First-principles data

Formula & Space group & Case & Theory & Remark & Result & experiment \\
\hline
wurtz-stannite CdGeLi$_2$S$_4$ & - & - & G0W0@r²SCAN & - & calculated difference between the direct and fundamental G0W0 band gaps without excitonic effects 0.00 eV & - \\
Mn4FeGe3 & P-31m & (0001) surface & DFT (r2SCAN) & - & surface energy γ 1.27 J m⁻² & - \\
CrGeO4 & Cmmm & - & DFT (r2SCAN) & - & calculated density 5.54 g/cc; E$_{compound}$ − E$_{competing}$ phases 34 meV atom⁻¹; cohesive energy 5.09 eV/atom & - \\
trigonal CSnTiV & P$\bar{3}$m1 & - & the bands' velocities (r²SCAN, with PBEsol's spin-orbit correction) & - & Drude plasma frequency calculated with r2SCAN 3.96 eV & - \\
Ba4Si23 & Pm-3n & - & DFT (r2SCAN) & - & cell volume per atom 20.6 Å3/atom & - \\
tetragonal CuGaTe$_4$Zn$_2$ & I$\bar{4}$2m & - & AMSET without the carriers' screening of phonons (r²SCAN's bands fitted to HSE06's, with spin-orbit coupling) & - & AMSET-calculated hole mobility μ$_h$ at 600 K 63 cm²/Vs; p-type PF_max (AMSET, 600 K) 20.2 μW/(cm K²); S (AMSET, p = 10¹⁹ cm⁻³, T = 600 K) 354 uV/K; peak p-type ZT at 600 K with an assumed lattice thermal conductivity 0.73; hole drift mobility along the second-best axis at T = 600 K from AMSET 61 cm²/Vs; inverse hole lifetime due to polar phonons in the impurity-free crystal at 600 K 54.9 per ps & - \\
orthorhombic CaO$_4$Sc$_2$ & Pnma & temperature: 300 & DFT (r2SCAN) & - & c-axis κ$_{lat}$ at 300 K from first-principles Boltzmann transport (r²SCAN) 4.77 W/(m·K) & - \\
monoclinic Ga$_2$InTe$_3$ & C2/m & - & strained cells' levels (r²SCAN, without spin-orbit coupling) & - & conduction-band deformation potential 2.3 eV & - \\
Ca3Ga2Si3O12 & Ia-3d & (100) surface & DFT (r2SCAN) & may be polar & surface energy γ 1.72 J m⁻² & - \\
orthorhombic Be$_4$Ru(010) slab & Cmcm & - & DFT (r2SCAN) & - & E$_{vac}$ − E$_F$ 4.41 eV & - \\
ZrNbB2 & Amm2 & - & DFT (r2SCAN) & - & cell volume per atom 12.4 Å3/atom & - \\
La2ReO5 & I4/m & (121) surface & DFT (r2SCAN) & - & surface energy γ 1.03 J m⁻² & - \\
tetragonal CaMgSr & P4/nmm & - & r²SCAN+rVV10 & - & calculated density 2.16 g/cc; E$_{compound}$ − E$_{competing}$ phases 28 meV atom⁻¹; cohesive energy 2.03 eV/atom; DOS at the Fermi level 1.13 per eV per atom & - \\
cubic MgO$_2$ & - & - & a photodiode's simulation (drift-diffusion, with HSE06's gap and AMSET on r²SCAN's bands) & for evenly absorbed light, since the calculation absorbs none & photodetector bandwidth 0.76 GHz; saturation current density J$_{sat}$ 166.2 A/cm² & - \\
CuCrO2 & R-3m & - & hybrid DFT (HSE06) & - & maximum phonon frequency ω$_{max}$ at Γ (HSE06, no NAC) 714 cm⁻¹; IR intensity of the strongest mode (HSE06) 1616 km/mol per formula unit; total IR intensity per unit volume (HSE06) 48.69 km/mol per Å³; relative contribution of the most intense peak to the total infrared intensity at the HSE06 level 76 %; HSE06 frequency of the most intense IR mode 499 cm⁻¹ & highest zone-centre phonon 702.7 cm⁻¹ (3-layer polytype, powder, Raman) \\
orthorhombic Hf$_3$NPt(120) slab & Pnma & - & DFT (r2SCAN) & - & E$_{vac}$ − E$_F$ 3.71 eV & - \\
CdGa4Sb4Se & Imm2 & - & hybrid DFT (HSE06) & - & calculated smallest direct band-gap energy E$_g$,dir 0.56 eV & - \\
monoclinic S$_3$Sn$_4$Te & Pm & temperature: 600, bands: hse06, carriers: electrons, doping: 19 & phonons at Γ and the response to a field (r²SCAN+rVV10) & - & zero-frequency dielectric constant ε(0) given to AMSET 32.8; effective POP energy 24 meV & - \\
tetragonal Lu$_2$Ru & I4/mcm & - & DFT (r2SCAN) & - & net magnetic moment μ 0.00 Bohr magnetons per atom & - \\
tetragonal CaMg$_8$ & I4/mmm & - & DFT (r2SCAN) & - & λ × mean-squared phonon energy from r2SCAN (SOC correction included, if any) 125 meV²; Allen-Dynes logarithmic average frequency ω$_{ln}$ (r2SCAN, any SOC correction included) 17.3 meV & - \\
TlMnF3 & Pm-3m & - & DFT (r2SCAN) & - & formation energy -2.54 eV/atom & - \\
tetragonal N$_2$RuSr$_2$(110) slab & I4/mmm & - & DFT (r2SCAN) & - & surface energy γ 0.55 J m⁻² & - \\
orthorhombic Ba$_5$Bi$_3$O$_{11}$ & Amm2 & - & r²SCAN, intrinsic part, bands filled at 300 K & without its moments & collinear spin Hall conductivity from r2SCAN with spins parallel to the spin current 70 ħ/e S/cm; spin Hall conductivity (r2SCAN) 54 ħ/e S/cm & - \\
tetragonal MoO$_6$Sc$_2$ & P4$_2$/mnm & - & DFT (r2SCAN) & - & κ$_L$ along a at 300 K (BTE, r2SCAN) 7.05 W/(m·K); lattice thermal cond. κ$_{latt}$ ∥ b (T = 300 K, r2SCAN, Boltzmann eq.) 7.05 W/(m·K); c-axis κ$_{lat}$ at 300 K from first-principles Boltzmann transport (r²SCAN) 7.26 W/(m·K); phonon MFP at 50% of cumulative κ$_L$ at 300 K from the Boltzmann transport equation with r2SCAN 15.0 nm; isotropic average of the lattice thermal conductivity tensor at 300 K without isotopic disorder (phonon Boltzmann equation, r2SCAN meta-GGA) 7.17 W/(m·K); proportion of heat-carrying phonon scattering due to four-phonon interactions in an r2SCAN BTE calculation at 300 K 12.0 % & - \\